CsKO in F-43m
functional: LDA
mean atomic volume: 23.6 Å3/atom

Th2SiGe in Pmc21
functional: PBEsol
mean atomic volume: 24.2 Å3/atom

BaCdSbF in P4/nmm
functional: PET-OMat-S+D3(BJ) (machine-learned potential)
mean atomic volume: 25.5 Å3/atom
experiment: volume = 25.53 Å³/atom (200 K, diffraction)

Pb₃Zr₂TiO₉ in P3m1
functional: PBE+U
mean atomic volume: 14.3 Å3/atom

YNiPt₄ in Cmmm
functional: PET-OMat-S (machine-learned potential)
mean atomic volume: 17.3 Å3/atom

beta-LiAg in Pm-3m
functional: PET-OMat-S (machine-learned potential)
mean atomic volume: 16.1 Å3/atom
experiment: volume = 15.90 Å³/atom (diffraction)

lithium in Im-3m
functional: r2SCAN
mean atomic volume: 21.2 Å3/atom
experiment: volume = 21.61 Å³/atom (293 K, diffraction)

Cs₃SF in Pm-3m
functional: RPBE
mean atomic volume: 39.5 Å3/atom

Al4As3P in Cm
functional: PBEsol
mean atomic volume: 22.3 Å3/atom

tetragonal strontium titanate in I4/mcm
functional: PBEsol
mean atomic volume: 11.9 Å3/atom
experiment: volume = 11.84 Å³/atom (diffraction)

CdCl2-type cobalt chloride
functional: r2SCAN+rVV10
mean atomic volume: 20.5 Å3/atom
experiment: volume = 21.09 Å³/atom (diffraction)

TaMoC2 in P-6m2
functional: PBEsol
mean atomic volume: 10.7 Å3/atom

rutile-type zirconia in P4₂/mnm
functional: SevenNet-0 (machine-learned potential)
mean atomic volume: 13.4 Å3/atom
experiment: ZrO2 (P21/c): volume = 11.70 Å³/atom (diffraction)

Tl₃NSe₃ in R3m
functional: PET-MAD-S 1.6 (machine-learned potential)
mean atomic volume: 26.5 Å3/atom

LaScO3 in R-3c
functional: r2SCAN
mean atomic volume: 13.3 Å3/atom
experiment: LaScO3 (Pnma): volume = 13.31 Å³/atom (diffraction)

Hf2ZrTiO8 in I-4
functional: WC
mean atomic volume: 10.8 Å3/atom